Computed values

Within MACE-MPA-0 (machine-learned potential), MgNiSi in Pnma is found to have a bulk elastic modulus of 106 GPa.
Within r2SCAN+SOC, InGa3BP5 in R3m (remark: doubtful: it includes the strain energy of another functional's geometry) is found to have a heat of formation of -0.28 eV atom⁻¹.
Within optB86b-vdW, IrRuRh4Ni2Al8 in Imm2 (remark: doubtful: it includes the strain energy of another functional's geometry) is found to have a heat of formation of -0.89 eV atom⁻¹.
ordered LaAl0.25In0.75Se2 in Cm was studied in PET-OMat-S (machine-learned potential), where its G_VRH equals 29.61 GPa, its Young's modulus E in the Hill approximation equals 74.81 GPa, its largest normal-mode wavenumber at the simulation cell's Brillouin-zone center equals 289.2 cm-1, its energy of mixing ΔE_mix (reference states: LaInSe2 and LaAlSe2, both in space group Pmc21) equals 5.170 meV per atom, its ν_VRH equals 0.263 and its aggregate compressional wave velocity VP equals 3.890 km s⁻¹.
Within r2SCAN+D3(BJ), Pt2AuCu in R-3m is found to have a heat of formation of -0.08 eV atom⁻¹.
A 2D sheet of TiSn4S5Se5 was studied in PBEsol (remark: doubtful: it relaxed to a cell whose proportions differ from the given one's by over 8%), where its ionization potential equals 5.81 eV.
The P_Si defect (next to 1 Si and 3 Te) in Si2Te2I in P-1 (1 in 12) was studied in rVV10, where its energy of substitution equals 1.00 eV.
Within GW (G0W0 from r2SCAN), InSiTe3 in P-31m is found to have a calculated maximum bandgap in the neighbourhood of the Fermi energy of 0.903 eV and a calculated HOMO-LUMO gap of 0.903 eV.
AcCuTeO6 in P312 was studied in PBEsol, where its average volume per atom equals 13.8 Å3/atom.
chalcopyrite ZnGeP2 was studied in GW (G0W0 from PBEsol), where its calculated maximum bandgap in the neighbourhood of the Fermi energy equals 1.728 eV and its calculated HOMO-LUMO gap equals 1.728 eV. Measurements on it find a band gap of 2.0 eV (single crystal, absorption edge and electroreflectance).
Within r2SCAN, the Va_C^{0} defect (site 1 of 3) in Sc8C5 in C2/m (26-atom cell) is found to have a D(E) averaged from about 0.4 eV below to about 0.4 eV above EF of 0.643 states/eV per atom.
The Ge_Ti^{0} defect (14-fold site) in Ti5Ge2Si in Fmmm (32-atom cell, from the pure elements) was studied in MACE-MPA-0 (machine-learned potential), where its defect formation enthalpy ΔHf equals 1.64 eV.
A neutral Se vacancy (next to 3 Cd and 1 Zn) in MgCdZnSe3 in P3m1 (48-atom cell) was studied in PBEsol, where its calculated maximum bandgap in the neighbourhood of the Fermi energy equals 1.172 eV and its calculated HOMO-LUMO gap equals 1.172 eV.
A vanadium dopant on a scandium site in Sc2C in P-3m1 (1 in 18) was studied in PBEsol, where its D(E) averaged from about 0.4 eV below to about 0.4 eV above EF equals 0.883 states/eV per atom.
an ordered GaP0.5Sb0.5(110) slab in I-42d (4.1 Å film) was studied in r2SCAN, where its surface energy per unit area equals 0.53 J/m².
Hf2NiC in Cmcm was studied in BLYP (remark: doubtful: it includes the strain energy of another functional's geometry), where its heat of formation equals -0.79 eV atom⁻¹.